Experiment gives SnO (P4/nmm) a volume of 17.46 Å³/atom (diffraction). When alpha-SnO (P4/nmm) is calculated with r2SCAN, the average volume per atom is 18 Å³ per atom.

We ran r2SCAN+rVV10 on tetragonal Ba2Sr4Au3Bi3 (I4/mmm) and found that its E_f is -1.0 eV per atom.

We ran phonons at Γ and the response to a field (r2SCAN) on triclinic CuAgP4 (P-1) (temperature: 600, bands: hse06, carriers: holes, doping: 19) and found that its low-frequency dielectric constant used as input to AMSET is 14.4 and its effective polar phonon energy is 15 meV.

We ran r2SCAN on the (102) tetragonal Ca4GeSi3N8 surface (P-4) and found that its E_surf is 1.8 J/m^2.

When Cs4Al3Ti4BO16 (I-42m) is calculated with G0W0 with spin-orbit coupling, the theoretical band gap E_g is 6.8 eV.

When tetragonal LiGa3As2Se2 (P-4m2) is calculated with a fit to the RPA's screening (on r2SCAN's bands), the range-separation parameter of the model dielectric function is 1.18 Å⁻¹.

We ran r2SCAN+rVV10 on trigonal InTeI (P3m1) and found that its E_f is -0.5 eV per atom.

We ran r2SCAN+rVV10 on the (110) tetragonal CuBe2BS4 surface (I-4) and found that its E_surf is 1.2 J/m^2.

We ran r2SCAN on the (10-1) monoclinic ZnGaGeN3 surface (P21) and found that its E_surf is 1.7 J/m^2.

When the (001) tetragonal Sr4TiMo3O12 surface (P4/mmm) is calculated with r2SCAN, the E_surf is 1.3 J/m^2.

When trigonal Pt2AlO2 (P-3m1) is calculated with r2SCAN, the crystallographic density D_x is 12.93 g/cm³, the decomposition energy (negative if stable) is 174 meV/atom and the DOS at E_F is 0.54 per eV per atom.

We ran Meep, on r2SCAN+rVV10 with the gap of HSE06 on triclinic Sn7Te2Cl10 (P1) and found that its 193 nm extinction ratio as a wire-grid polarizer is 20.1 dB and its wire grid polarizer transmission (193 nm) is 27 %.

When tetragonal Rb2MgBr4 (I4/mmm) is calculated with r2SCAN+rVV10, the average volume per atom is 33 Å³ per atom.

When CsSH (Pm-3m) is measured, the formation enthalpy is -263.2 kJ/mol. When CsSH (I4/m) is calculated with r2SCAN, the E_f is -0.9 eV per atom.

We ran r2SCAN on hexagonal V3CoBe3B2 (P-62m) and found that its average volume per atom is 9 Å³ per atom.

When the (11-2) surface of ReSeS (P-1) is calculated with r2SCAN+rVV10, the E_surf is 0.7 J/m^2.

We ran HSE06 on cubic NbFeSb (F-43m) and found that its theoretical minimum vertical gap between the valence and conduction bands is 2.12 eV.

When orthorhombic Sr4Ti4O11 (Amm2) is calculated with r2SCAN, the crystallographic density D_x is 4.97 g/cm³, the decomposition energy (negative if stable) is 35 meV/atom, the E_coh is 6.33 eV per atom and the DOS at E_F is 0.22 per eV per atom.

We ran r2SCAN+U on Ca2AgNi2(AsO4)3 (P21/c) and found that its average volume per atom is 12 Å³ per atom.

In the lab, SrCrF4 (I4/mcm) shows a volume of 14.64 Å³/atom (diffraction). When tetragonal SrCrF4 (I4/mcm) is calculated with r2SCAN+U, the average volume per atom is 15 Å³ per atom.

When rhombohedral SrThAs2 (R-3m) is calculated with r2SCAN+rVV10, the theoretical minimum vertical gap between the valence and conduction bands is 0.96 eV.

In experiments on AlN (P63mc), the electronic permittivity is 4.6. When wurtzite AlN (P63mc) is calculated with r2SCAN, the r2SCAN high-frequency relative permittivity is 4.20.

We ran r2SCAN+rVV10 on InSb3O6 (Ia-3) and found that its average volume per atom is 17 Å³ per atom.

When rhombohedral BiSbTe3 (R3m) is calculated with HSE06, the theoretical minimum vertical gap between the valence and conduction bands is 0.64 eV.